β-gallium sesquioxide, (100) surface plane, 11.9 Å film | HSE06@PBE | calculated bandgap energy: 3.95 eV; vs lab value: bulk Ga2O3 (β, C2/m): optical gap 4.7 eV (single crystal, (100) face, UV transmission)
NbCoNiSi2 in I-4m2 | SevenNet-0 (machine-learned potential) (remark: doubtful: it relaxed to a cell whose proportions differ from the given one's by over 8%) | atomic volume: 13.0 Å³/atom
Pt in Fm-3m | DFT (PBEsol) | average DOS within approximately ±0.2 eV of the Fermi level: 1.883 states/eV per atom | ⟨v_F⟩: 4.090 10⁵ m/s
quartz-type germanium(IV) oxide, neutral O vacancy, 27-atom cell | PW91 | calculated largest energy gap near the Fermi level: 3.460 eV | calculated E_LUMO − E_HOMO: 3.460 eV; vs lab value: undoped GeO2 (hexagonal, quartz type, P3121): band gap 6.6 eV
NaLi3F4 in Pm-3m | DFT (PBEsol) | atomic volume: 9.4 Å³/atom
GaInTe2 in #186, 2D form, 3 layers | r²SCAN+D3(BJ)-ATM | conduction-band effective mass: 0.28 mₑ
VTiO4 in #65, (100) surface plane, 13.0 Å film | PW91 | E_vac − E_F: 5.71 eV
tetragonal hafnium(IV) oxide, (100) surface plane, 5.4 Å film | DFT (PBE) | E_vac − E_CBM: 2.21 eV; vs lab value: HfO2 (phase not stated): electron affinity 2.5 eV
ZnCdSSe in #160 | PET-OMat-S (machine-learned potential) | heat of formation: -0.65 eV atom⁻¹
NbTiO4 in #65, (100) surface plane, 6.6 Å film | DFT (r2SCAN) | E_vac − E_F: 4.65 eV
Pd3CuSn4 in P-3m1, (10-10) surface, 10.7 Å film | optB88-vdW | E_vac − E_F: 4.23 eV
NbTiZrN3 in #107, neutral N vacancy (next to 4 Nb, 1 Ti and 1 Zr), under -1% of biaxial strain in the (001) plane, 30-atom cell | DFT (PBE) | mean outward relaxation of the nearest neighbours around the defect: -0.062 Å | maximum change in position of a host atom: 0.100 Å
Al4TeSeS2 in #156, Sn dopant on an Al site (site 3 of 4), 1 in 16 | hybrid DFT (HSE06) (remark: doubtful) | total magnetization of the cell: 0.500 Bohr magnetons | highest spin moment of any atom: 0.037 Bohr magnetons
cubic CsCdCl3 in Pm-3m | DFT (PBEsol) | average high-frequency dielectric constant: 3.571 | static refractive index n(0) averaged over directions: 1.890 | birefringence (n_e − n_o): 0.000; vs lab value: CsCdCl3 (P63/mmc): refractive index 1.737 (at 589 nm, in the basal plane, grain immersion in white light)
Ta2ZnS4 in P-3m1, sheet, 1 layer | DFT (r2SCAN) | E_vac − E_CBM: 5.20 eV
orthorhombic germanium(II) sulfide in #62 | optB86b-vdW (remark: doubtful: it includes the strain energy of another functional's geometry) | heat of formation: -0.43 eV atom⁻¹; vs lab value: formation enthalpy -69 kJ/mol (orthorhombic)